Computed values

monoclinic Bi₂Br₄ICl (#8) by DFT-LDA -> ΔEf -1.01 eV/atom
trigonal WVSi₂C₄ (#156) by HSE06 hybrid DFT -> density of states within about 0.2 eV of the Fermi energy 0.264 states/eV per atom
orthorhombic Rb₂AuBr (#63), on the lattice of Rb2AuCl by CAM-B3LYP -> computed lowest direct band-gap energy E_dir 3.491 eV
c-BN by BLYP+D3(BJ) -> atomic volume 6.0 Å^3/atom [measured: volume = 5.91 Å³/atom (diffraction)]